Calculated properties

At the DFT-r2SCAN level, Cu3Rh3Se8 (R-3m) shows a closest Cu–Se contact distance of 2.38 Å and a closest Rh–Se contact distance of 2.48 Å.
At the DFT-r2SCAN level, WPd12Sn3 (P4/mmm) shows a W 5d PDOS per atom integrated over occupied states of 4.7, a normalized first moment of the occupied W 5d projected density of states about EF of -3.48 eV, a Pd 4d PDOS per atom integrated over occupied states of 9.3, a normalized first moment of the occupied Pd 4d projected density of states about EF of -3.35 eV, a Sn 5s PDOS per atom integrated over occupied states of 1.4 and a normalized first moment of the occupied Sn 5s projected density of states about EF of -8.03 eV.
At the r2SCAN+rVV10 level, Ce3Pt3Bi4 (I-43d) shows a ⟨V_Bader⟩(Ce) of 21.0 Å3, a ⟨V_Bader⟩(Pt) of 24.9 Å3 and a ⟨V_Bader⟩(Bi) of 28.7 Å3.
At the DFT-r2SCAN level, Cs2RaNb2O7 (C2/m) shows an energy above the convex hull of 6 meV/atom, an atomization energy per atom of 5.75 eV per atom, a crystallographic density Dx of 6.42 g/cm3 and a ΔHf (incl. SOC) of -2.787 eV per atom.
At the DFT-r2SCAN level, TiVIr2 (P4/mmm) shows an absolute value of the nuclear quadrupole coupling constant of vanadium of 2.58 MHz and a frequency of the uppermost V NQR line of 0.543 MHz.
At the DFT-r2SCAN level, Fe2CrO5 (Cmcm) shows an average iron spin moment with its induced spin polarisation included of 4.68 μB and an average chromium spin moment with its induced spin polarisation included of 1.9 μB.
As measured, Te0.2Se0.8 (alloy, P3121) has a band gap of 1.53 eV (film, transmittance and reflectance). At the r2SCAN+rVV10 level, TeSe4 (Cc) shows a calculated smallest valence-to-conduction band separation at the same k-point of 0.94 eV and a calculated Eg (with SOC) of 0.71 eV.
At the DFT-r2SCAN level, Sr2ZnGeN (P21/m) shows a Drude plasma frequency of 2.46 eV, a root-mean-square Fermi velocity of 3.76 ×10⁵ m/s, a ρ·λ of 39.3 ×10⁻¹⁶ Ω m², a minimum plasma energy ħω_p of 0.79 eV, an ωp,max of 4.10 eV and a resistivity–mean free path product along the best axis of 16.1 ×10⁻¹⁶ Ω m².
According to DFT-r2SCAN, PdPtAl2 (Fm-3m) has a Pd 4d PDOS per atom integrated over occupied states of 9.4, a normalized first moment of the occupied Pd 4d projected density of states about EF of -4.09 eV, a Pt 5d PDOS per atom integrated over occupied states of 9.1, a normalized first moment of the occupied Pt 5d projected density of states about EF of -4.41 eV, an Al 3p PDOS per atom integrated over occupied states of 2.2 and a normalized first moment of the occupied Al 3p projected density of states about EF of -4.82 eV.
According to DFT-r2SCAN, K5TlF8 (I-4) has a formation energy per atom of -2.71 eV per atom.
According to DFT-r2SCAN, LaAu2AlSi (P4/nmm) has an interband ε2 at 3 eV of 12 and an interband ε2 at 5 eV of 8.5.
According to DFT-HSE06, Ti3Pt2Si3 (Cmcm) has a calculated VBM–CBM gap of 0.00 eV.